When ordered Zr0.5Ti0.5O2 (R-3m) is calculated with PBEsol, the average volume per atom is 10 Å³ per atom.
When tantalum platinum silicide (TaPtSi) (Pnma) (ε_biax = -0.75% in the (001) plane) is calculated with HSE12, the average volume per atom is 15 Å³ per atom.
We ran GFN1-xTB (tight binding) on delta′-dititanium nitride (ε_biax = +2.25% in the (110) plane) and found that its average volume per atom is 13 Å³ per atom. Experiment gives unstrained Ti2N (I41/amd) a volume of 12.58 Å³/atom (diffraction).
We ran r2SCAN on BiBr2I (P63/mmc) and found that its average volume per atom is 35 Å³ per atom.